Q: What does PBEsol give for In2Ga3AlAs6 (P3m1)?
A: The bulk modulus B_0 is 62 GPa.

Q: What does vdW-DF-C09 give for Ca2SO (P4/mmm)?
A: The bulk modulus B_0 is 74 GPa.

Task: estimate the PET-MAD-S 1.6 (machine-learned potential) result for Ga6BSb7 (R3m).
Answer: bulk modulus B_0 53 GPa

Q: What does PET-OMat-S (machine-learned potential) give for Li2NiAs2 (Cmcm)?
A: The bulk modulus B_0 is 49 GPa.

Experiment gives PbTe (Fm-3m) a bulk modulus of 39.76 GPa (NaCl-type, 298 K, adiabatic).
Q: What does MS2 give for altaite (PbTe)?
A: The bulk modulus B_0 is 44 GPa.

In experiments on PbHfO3 (orthorhombic perovskite, Pbam), the bulk modulus is 142 GPa.
Task: estimate the PBE result for cubic perovskite PbHfO3.
Answer: bulk modulus B_0 165 GPa

Q: What does PET-OMat-S (machine-learned potential) give for Ti4Pt3NiSi8 (Pm)?
A: The bulk modulus B_0 is 134 GPa.

When InN (Fm-3m) is measured, the bulk modulus is 170 GPa.
Task: estimate the PBE result for rock-salt InN (Fm-3m).
Answer: bulk modulus B_0 160 GPa

As measured, Co (Fm-3m) has a bulk modulus of 187 GPa (fcc).
Q: What does SevenNet-0 (machine-learned potential) give for fcc Co?
A: The bulk modulus B_0 is 123 GPa.

Q: What does SevenNet-l3i5 (machine-learned potential) give for Ca6SnGeO2 (P4/mmm)?
A: The bulk modulus B_0 is 59 GPa.

Task: estimate the PET-MAD-S 1.6 (machine-learned potential) result for HfZr2TiN4 (C2/m).
Answer: bulk modulus B_0 216 GPa

Task: estimate the MACE-MPA-0 (machine-learned potential) result for InGaAlN3 (Cc).
Answer: bulk modulus B_0 162 GPa

Experimentally, Sn (Fd-3m) has a bulk modulus of 42.5 GPa (semiconducting form).
Task: estimate the PBEsol result for diamond cubic Sn.
Answer: bulk modulus B_0 42 GPa

Task: estimate the PET-MAD-S 1.6 (machine-learned potential) result for Cu3PSb (Pmm2) (remark: doubtful: it relaxed to a cell whose proportions differ from the given one's by over 8%).
Answer: bulk modulus B_0 63 GPa

Task: estimate the PET-OMat-S (machine-learned potential) result for Nb2CSi (R-3m).
Answer: bulk modulus B_0 179 GPa

Q: What does SevenNet-l3i5 (machine-learned potential) give for CrFeCo6Si8 (R3)?
A: The bulk modulus B_0 is 192 GPa.